First-principles data

crystal	symmetry	system	theory	remark	result	experiment
TbIr4B4	No. 86	-	r2SCAN+rVV10	-	bulk modulus B 257 GPa	-
BeGaAsTe	No. 33	-	r2SCAN+rVV10	-	G 44 GPa; Young's modulus E 107 GPa	-
CaScAsF2 (11-20) surface	No. 156	-	r2SCAN meta-GGA	-	surface energy 0.77 J/m²	-
Mo8BS16Br3	R32	-	HSE06 hybrid DFT	-	calculated energy band gap 1.66 eV	-
PbPtSe3	No. 62	-	r2SCAN+rVV10	-	average volume per atom 23.4 Å3/atom	-
Na4YSb3Se8	R-3m	-	r2SCAN meta-GGA	-	net magnetization 0.00 μB per atom	-
Ta2W3Si10	C2/m	(10-1) surface	r2SCAN meta-GGA	-	surface energy 2.53 J/m²	-
KCdAs	No. 194	-	r2SCAN+rVV10	-	G 21 GPa; Young's modulus E 52 GPa	-
Ti5NbTe2	P-4m2	spin-orbit: if heavy	derived from Eliashberg theory (on r2SCAN's linear response, with PBEsol's spin-orbit correction)	-	depairing critical current density in the clean limit 87 MA/cm²	-
orthorhombic BiFeO3	-	gap: HSE06, wavelength: 496, thickness: 200	an independent-particle absorption spectrum (r2SCAN+U, shifted to HSE06's gap)	-	calculated absorption onset relative to the band gap 0.21 eV; refractive index at 496 nm 2.85; birefringence (λ = 496 nm) 0.042	BiFeO3 (R3c): refractive index 3.22 (at 600 nm, 298 K, polycrystalline film, spectroscopic ellipsometry); BiFeO3 (R3c): size of the birefringence 0.34 (at 550 nm, optically negative, 297 K, retardation measured on an oblique cut)
WBO4	Amm2	-	r2SCAN+U	-	net magnetization 0.00 μB per atom	-
zinc-blende CdSe	-	-	r2SCAN meta-GGA	-	formation energy per atom -0.77 eV/atom	CdSe (α, P63mc): formation enthalpy -146.2 kJ/mol, or -0.7576 eV/atom (298.15 K, vapour pressure)
Bi4CuRh4SnIr3Te3Se8	No. 146	temperature: 600, bands: hse06, carriers: electrons, doping: 19	strained cells' stresses (r2SCAN+rVV10)	-	longitudinal modulus CL as entered in AMSET 202 GPa	-
YCoSn	No. 189	double counting: fixed, bands: r2scan, kelvin: 600	r2SCAN+DMFT at 600 K with a fixed double counting	with mostly assumed scattering	paramagnetic DMFT electronic thermal conductivity at 600 K 16.0 W/m-K	-
ScBeSi	No. 194	spin-orbit: if heavy	r2SCAN meta-GGA	-	Allen-Dynes logarithmic average frequency ωln (r2SCAN, any SOC correction included) 32.9 meV; product λ⟨ω²⟩ of EPC constant and mean square phonon frequency in r2SCAN, with any SOC correction 456 meV²	-
Cu2MnTe2	No. 166	-	r2SCAN with the gap of HSE06, with independent particles	-	film extinction coefficient at 193 nm 2.26; film n at 193 nm 2.27	-
FeCrO3	No. 161	-	r2SCAN+U	-	maximum magnetic moment on an individual atom 3.89 μ_B; saturation magnetisation μ_0M_s 0.00 T; E(lowest non-FM order) − E(FM) -140 meV per magnetic atom	-
Cs4RbSiBiAs2 (304) surface	No. 11	-	r2SCAN meta-GGA	perhaps lowered by a distortion	surface energy 0.19 J/m²	-
NaCaI3	No. 161	-	G0W0@r2SCAN (with r2SCAN's spin-orbit coupling added)	-	smallest direct bandgap in single-shot GW (G₀W₀) with spin–orbit effects 6.02 eV; calculated G₀W₀+SOC gap difference Eg(direct) − Eg(fundamental) 0.00 eV	-
NaLuO2	No. 166	-	r2SCAN meta-GGA	-	G 66.3 GPa; Young's modulus E 162 GPa	-
Ag2BeSiO4	No. 82	-	GGA-PBEsol	-	G 39 GPa; Young's modulus E 108 GPa	-
InAlSb2 (110) surface	No. 122	-	r2SCAN+rVV10	-	surface energy 0.64 J/m²	-
RbKB24N24(N3)2	No. 1	-	r2SCAN+rVV10	-	net magnetization 0.00 μB per atom	-
Be2Zn7As6	No. 4	-	r2SCAN meta-GGA	-	G 38 GPa; Young's modulus E 97 GPa	-